* barite-type SrSO4: r2SCAN0 V/N 13 A^3/atom; vs observed: volume = 12.83 Å³/atom (diffraction)
* calcite (CaCO3): r2SCAN+rVV10 V/N 12 A^3/atom; vs observed: volume = 12.20 Å³/atom (diffraction)
* V4O7 (P-1): rev-vdW-DF2 V/N 10 A^3/atom; vs observed: volume = 10.04 Å³/atom (diffraction)
* scheelite-type LiGdF4: r2SCAN0 V/N 12 A^3/atom